* Hf3Zr2O10 (space group I4/mmm): r²SCAN mean electron effective mass 1.05 m_e
* SbBN2 (space group C2/m), +2.4% biaxial strain in the (100) plane, other dimensions held: rVV10 (remark: doubtful: the gap is so narrow that the bands may be inverted) mean electron effective mass 0.54 m_e
* InS (space group C2/m), on the lattice of InSe: rSCAN mean electron effective mass 0.32 m_e; vs experiment: unstrained InS (orthorhombic, Pnnm): electron mass 0.4 m_e
* SiGe5N8 (space group Pm), [010], [001] shear strain component = +0.75%: GGA-PBEsol mean electron effective mass 0.29 m_e
* La2YAlO6 (space group C2/m): GGA-PBEsol mean electron effective mass 1.15 m_e
* SnSiO4 (space group Cc), +2.4% axial strain in the [010] direction: GGA-PBEsol mean electron effective mass 0.56 m_e
* YSc3Al2N6 (space group C2), +2% biaxial strain in the (001) plane, other dimensions held: GGA-PBE mean electron effective mass 0.34 m_e
* B1 RbI: PBE+D3(BJ) mean electron effective mass 0.34 m_e; vs experiment: electron mass 0.365 mₑ (the bare band mass, the polaron's being 0.72)
* TiO2-II, under biaxial strain of -2% in the (100) plane: LDA (remark: doubtful) mean electron effective mass 2.11 m_e; vs experiment: unstrained TiO2 (anatase, I41/amd): electron mass 1 m_e (smallest effective mass, slightly oxygen-deficient)
* Lu2GaAlO6 (space group R3): LDA mean electron effective mass 0.39 m_e
* Pb7Bi4Se13 (space group C2/m), under uniaxial strain of +1% in the [100] direction, other dimensions fixed: r2SCAN+rVV10 mean electron effective mass 0.16 m_e
* GeBi3SbTe7 (space group P3m1): LDA (remark: doubtful: the gap is so narrow that the bands may be inverted) mean electron effective mass 0.11 m_e
* Sc4Al3N7 (space group R3m): GGA-PBEsol (remark: doubtful: the gap is so narrow that the bands may be inverted) mean electron effective mass 0.33 m_e
* SiGe (space group C2/c), under 1 GPa: MS2 (remark: doubtful) mean electron effective mass 0.26 m_e
* SnGeBi4Te8, two-dimensional crystal: GGA-PBEsol mean electron effective mass 0.10 m_e
* HfTiO4 (space group P2_1/m): GGA-PBEsol (remark: doubtful) mean electron effective mass 2.78 m_e
* K2NaAsCl6 (space group Fm-3m), under 4 GPa: r²SCAN mean electron effective mass 0.53 m_e
* BaPbTi2O6 (space group Amm2), under 6 GPa: PBEsol+U mean electron effective mass 0.70 m_e
* HfZrO4 (space group Pc), biaxially strained by +1.6% in the (001) plane, cell otherwise fixed: r²SCAN mean electron effective mass 2.12 m_e
* AlGaN2 (space group P3m1): GGA-PBE mean electron effective mass 0.23 m_e
* BIn2N3 (space group P3m1): LDA mean electron effective mass 0.09 m_e
* cubic CsO4Cl (space group F-43m): GGA-PBE mean electron effective mass 0.57 m_e
* InAlS3 (space group Cm): r2SCAN+D4 mean electron effective mass 0.40 m_e
* TaNbO5 (space group Pm), -2% axial strain in the [001] direction: GGA-PBE mean electron effective mass 0.71 m_e